DFT results

Li₂NbBiSe₆ (R-3) (pressurized to 6 GPa) was studied in r²SCAN, where its electronic DOS in a window of about ±0.2 eV centered on the Fermi energy equals 0.450 states/eV per atom.
Within PBE+D3(BJ), B₄N₃As (Imm2) is found to have a theoretical direct gap Eg,dir of 0.457 eV.
Experiment gives BaFCl (P4/nmm) a = 4.416, c = 7.248 Å (diffraction) and a density of 4.51 g/cm³ (tetragonal, 291 K). Within r²SCAN, matlockite-type BaFCl is found to have a lattice parameter a of 4.400 angstrom, a ρ_calc of 4.551 g cm⁻³, an average nearest-neighbor distance of 2.839 angstrom, a minimum first-shell coordination distance d_min of Cl of 3.219 angstrom and a largest Cl–ligand distance in the first coordination shell of 3.355 angstrom.
Experiment gives Ga0.75Al0.25N (alloy, amorphous) an optical gap of 4.1 eV (film, from transmission cutoff near 300 nm, UV-visible transmission). ordered Ga₀.₇₅Al₀.₂₅N (Pm) ((001) in-plane biaxial strain of -3%, no out-of-plane cell relaxation) was studied in RPBE, where its theoretical VBM–CBM gap equals 2.69 eV.
Measurements on CaLi2 (P63/mmc) find a formation enthalpy of -8.701 kJ/mol, or -0.03006 eV/atom (solution calorimetry in liquid Sn). CaLi₂ (I4/mmm) was studied in PET-OMat-S (machine-learned potential), where its ΔHf equals 0.01 eV/atom.
vacancy-ordered double perovskite cesium chlorostannate (Fm-3m) was studied in PBEsol (remark: doubtful), where its harmonic mean of the directional hole effective masses equals 1.676 mₑ.
LaIr₃GeSi (P6/mmm) was studied in PBEsol, where its ΔHf equals -0.81 eV/atom.
Ti₂NbTaSi₄ (Pmmm) ((010) plane strained biaxially by -1.6%) was studied in PBE, where its atomic volume equals 15.1 Å3/atom.
TiSi₃O₈ (P-4m2) (uniaxially strained by +2% along [001], zero transverse strain) was studied in r²SCAN (remark: doubtful), where its conduction-band effective mass equals 3.75 mₑ.
Sr₂ZrRuO₆ (Pmna) was studied in PBE, where its electronic DOS in a window of about ±0.4 eV centered on the Fermi energy equals 0.243 states/eV per atom.
AuCuSn₂ (P3m1) ((0001) plane strained biaxially by -1.2%) was studied in optB88-vdW, where its theoretical VBM–CBM gap equals 0.00 eV.
Within RPBE, rock-salt LaAs (Fm-3m) (remark: doubtful) is found to have an electronic DOS in a window of about ±0.2 eV centered on the Fermi energy of 0.066 states/eV per atom.
GaIn₆P₇ (R3m) ((0001) plane strained biaxially by -0.8%) was studied in PBEsol, where its lattice parameter a equals 4.081 angstrom, its c lattice constant equals 70.93 angstrom, its ρ_calc equals 4.749 g cm⁻³, its average nearest-neighbor distance equals 2.492 angstrom, its minimum first-shell coordination distance d_min of In equals 2.518 angstrom and its largest In–ligand distance in the first coordination shell equals 2.550 angstrom.
Within PBE+D3(BJ), Be₃CS (P3m1) ((0001) in-plane biaxial strain of -3.6%, no out-of-plane cell relaxation) is found to have a strain energy of 33.92 meV/atom and a half-trace of the in-plane stress tensor (compression negative) of -15.85 GPa.
CsCl-type LiHg (Pm-3m) was studied in PBE+D3(BJ), where its C44 equals 34.33 GPa, its Voigt-Reuss-Hill Poisson ratio ν_VRH equals 0.264, its polycrystalline longitudinal sound velocity equals 2.723 km/s, its transverse elastic wave velocity in the polycrystal equals 1.541 km/s and its Debye temperature derived from elastic moduli equals 197.9 K.
Within PBE, MnNiAgCd (P4mm) is found to have an atomic volume of 15.9 Å3/atom.
PbSiC2 (P-6m2) was studied in rev-vdW-DF2, where its ΔHf equals 1.56 eV/atom.
Within PBE, InAl₂PAs₂ (Imm2) is found to have a static k value of 12.7.
YAlO3 (R32) was studied in r²SCAN, where its theoretical direct gap Eg,dir equals 4.908 eV.
Within rev-vdW-DF2, CsKGe₂Br₆ (Pm) (uniaxially strained by -3% along [100], zero transverse strain) (remark: doubtful) is found to have a harmonic mean of the directional hole effective masses of 2.138 mₑ.
Within PBEsol, Zr4O7Te (Pmm2) (-2.4% uniaxial strain along [010]) (remark: doubtful: the gap is so narrow that the bands may be crossed or inverted) is found to have a theoretical VBM–CBM gap of 0.02 eV.
Ti₅SnN₆ (C2/m) was studied in PBEsol, where its atomic volume equals 9.9 Å3/atom.
Experimentally, unstrained CsCl (Pm-3m) has a static permittivity of 7.2 (infrared reflectivity oscillator fit). caesium chloride (CsCl) (Pm-3m) ((110) in-plane biaxial strain of -4.5%, no out-of-plane cell relaxation) was studied in PBE, where its static k value equals 7.7.
BaPbZr2O6 (P4/mmm) (-3% uniaxial strain along [110]) was studied in PBEsol, where its theoretical VBM–CBM gap equals 3.06 eV.